First-principles data

crystal; symmetry; method; remark; result; experiment
IrTeSe2; #1; DFT-r2SCAN; -; "reflectance at a wavelength of 450 nm 44 %; reflectance at a wavelength of 550 nm 46 %; reflectance at a wavelength of 633 nm 44 %; reflectance at a wavelength of 650 nm 44 %"; -
AgInF4; #14; DFT-r2SCAN; -; "F 2p orbital occupancy per atom 5.6; centre of gravity of the occupied F 2p states with respect to the top of the valence band -4.48 eV"; -
MnRuAs; #62; DFT-r2SCAN; -; atomic volume 15.0 Å^3/atom; MnRuAs (P-62m): volume = 14.76 Å³/atom (diffraction)
Sc6Pd5Zn; #65; DFT-r2SCAN; -; "Sc 3d contribution to N(EF) in states per eV per Sc atom 0.68; Pd 4d contribution to N(EF) in states per eV per Pd atom 0.20; Zn 3d contribution to N(EF) in states per eV per Zn atom 0.012"; -
Sc4NiIrCu2; #166; DFT-r2SCAN; -; bulk modulus K 118 GPa; -
La2Y3S4; #12; DFT-r2SCAN; -; second-order elastic constant C46 -11.5 GPa; -
La5CuIn4; #123; DFT-r2SCAN; metallic, and in good metals electrons carry most of the heat; "bulk/shear modulus ratio 2.20; longitudinal sound velocity 3.40 km s⁻¹; transverse wave speed cT 1.81 km s⁻¹; Debye velocity 2.02 km s⁻¹; Debye characteristic temperature 195 K; κL,min 0.41 W/(m·K)"; -
C12H9BrN2; #2; r2SCAN+rVV10; -; "first-neighbor distance r(H–N) 1.06 Å; first-neighbor distance r(C–H) 1.08 Å; first-neighbor distance r(C–N) 1.33 Å; first-neighbor distance r(H–Br) 2.12 Å"; -
HgNiO2; #166; DFT-HSE06; -; "theoretical direct band gap 2.35 eV; theoretical Eg (with SOC) 2.19 eV"; -
Hf2RhZn; #123; DFT-r2SCAN; -; "real dielectric function ε1(633 nm) 0.27; imaginary part of the dielectric function at 633 nm 20"; -
CsTl2F3; #26; r2SCAN+rVV10; -; ΔHf -2.20 eV atom⁻¹; -
CaLa3Si8; #115; DFT-r2SCAN; -; "spectral extent of optical hyperbolicity 0.00 eV; mean ε2 over 800–2500 nm (interband only, no Drude term) 31"; -